DFT results

KCdAs (space group P4/nmm) / WC / computed smallest direct gap 0.184 eV
NaN₃ (sodium azide) (space group R3̄m), +1% uniaxial strain parallel to [112̄0] / r²SCAN / volume 14.3 Å³/atom
VNbCN (space group R3m) / LDA / volume 9.6 Å³/atom
w-BN (space group P63mc), -3.6% biaxial strain in the (10-10) plane, other dimensions held / GW (G0W0 from PBE) / computed smallest direct gap 9.971 eV [measured: BN (hexagonal (h-BN), P63/mmc): smallest direct gap 6.4 eV (film, 300 K, photocurrent spectroscopy)]
B1 silver monobromide / PBE+D3(BJ) / volume 23.8 Å³/atom [measured: volume 24.07 Å³/atom (diffraction)]
LaB6 (space group Pm-3m), at 2.5 GPa / GGA-PBEsol / lattice constant a 4.111 Å / density 4.869 g/cm³ / mean distance to the nearest neighbour 1.837 Å / shortest distance from B to its first shell of neighbours 1.640 Å / longest distance from B to its first shell of neighbours 1.748 Å / change in volume -1.342 % [measured: LaB6 (Pm-3m) at ambient pressure: density 4.76 g/cm³; LaB6 (cubic hexaboride, Pm-3m) at ambient pressure: a = 4.156 Å (300 K, neutron powder diffraction)]
TiTaCN (space group P4/mmm), in the unit cell of TiHfCN / r²SCAN / resistivity times mean free path, ρλ (in the basal plane) 7.394 10⁻¹⁶ Ω m² / resistivity times mean free path, ρλ (along c) 7.240 10⁻¹⁶ Ω m²
LiBSiO4 (space group I-4), -0.8% biaxial strain in the (001) plane / GGA-PBEsol / lowest optical phonon at the zone centre (negative if imaginary) 262.2 cm⁻¹ / mean lattice thermal conductivity at 300 K 27.81 W/(m K) / lattice thermal conductivity across the c axis at 300 K 28.02 W/(m K) / lattice thermal conductivity along the c axis at 300 K 27.41 W/(m K) / mean lattice thermal conductivity at 300 K with a single isotope of each element 28.41 W/(m K)
NbTaN2 (space group P-3m1), on the lattice of HfTaN2 / GGA-PBEsol / density of states within about 0.2 eV of the Fermi level 0.350 states/eV per atom / mean Fermi velocity 3.887 10⁵ m/s / Drude plasma energy (mean over directions) 4.404 eV / Drude plasma energy (in the basal plane) 4.688 eV / Drude plasma energy (along c) 3.770 eV / resistivity times mean free path, ρλ (mean over directions) 14.29 10⁻¹⁶ Ω m²
MgAl (space group Fd-3m) / PET-OMat-S (machine-learned potential) / volume 19.5 Å³/atom
TiVC₂ (space group P4/mmm) / WC / density of states within about 0.2 eV of the Fermi level 0.411 states/eV per atom / mean Fermi velocity 4.439 10⁵ m/s
HfNbC₂ (space group P3̄m1) / r²SCAN / formation energy -0.46 eV/atom
ordered Sc₀.₅In₀.₂₅Al₀.₂₅N (space group Cmmm) / PET-OMat-S (machine-learned potential) / shear modulus (Hill average) 131.7 GPa / Young's modulus (Hill average) 321.8 GPa / Poisson's ratio (Hill average) 0.222 / longitudinal speed of sound in a polycrystal 8.300 km/s / transverse speed of sound in a polycrystal 4.963 km/s / elastic Debye temperature 731.5 K
SrAl₂ (space group Fd3̄m), in the unit cell of SrRh₂ / GGA-PBE / density of states within about 0.2 eV of the Fermi level 0.469 states/eV per atom
Zr₂CN (space group P4/mmm), superlattice with a 1 + 1 repeat / GGA-PBEsol / resistivity at 300 K 13.3 μΩ cm
TaWGe₄ (space group P4/mmm), in the unit cell of TaWSi₄ / r²SCAN / density of states within about 0.2 eV of the Fermi level 0.215 states/eV per atom / Drude plasma energy (mean over directions) 4.250 eV / Drude plasma energy (in the basal plane) 4.870 eV / Drude plasma energy (along c) 2.602 eV / resistivity times mean free path, ρλ (mean over directions) 19.90 10⁻¹⁶ Ω m² / resistivity times mean free path, ρλ (in the basal plane) 15.31 10⁻¹⁶ Ω m²
InAl₂P₂As (space group I4̄m2) / GFN1-xTB (tight binding) / elastic constant C44 37.65 GPa / Poisson's ratio (Hill average) 0.323 / Vickers hardness (empirical estimate) 4.142 GPa / longitudinal speed of sound in a polycrystal 5.330 km/s / transverse speed of sound in a polycrystal 2.724 km/s / elastic Debye temperature 320.0 K
Mg3Sb2 (space group C2/m) / LDA / volume 24.9 Å³/atom [measured: Mg3Sb2 (P-3m1): volume 26.18 Å³/atom (diffraction)]
BaGa₂H₂ (space group P3̄m1) / PW91 / density of states within about 0.2 eV of the Fermi level 0.051 states/eV per atom
AlB2-type scandium diboride (space group P6/mmm) / r²SCAN / density of states within about 0.2 eV of the Fermi level 0.273 states/eV per atom / mean Fermi velocity 6.398 10⁵ m/s
ordered Ta₀.₅Nb₀.₅P (space group P4/mmm) / MACE-MPA-0 (machine-learned potential) / formation energy -0.54 eV/atom
half-Heusler TiNiGe / LDA / hole mass (harmonic mean over directions) 0.884 m_e / shear modulus (Hill average) 96.15 GPa / Young's modulus (Hill average) 243.7 GPa / elastic constant C11 286.4 GPa / elastic constant C12 118.7 GPa
TiAgAl₂ (space group P4/mmm) / GGA-PBE / lowest optical phonon at the zone centre (negative if imaginary) 142.6 cm⁻¹
rhombohedral silver bismuth diselenide / GGA-PBEsol / volume 23.7 Å³/atom [measured: volume 24.77 Å³/atom (diffraction)]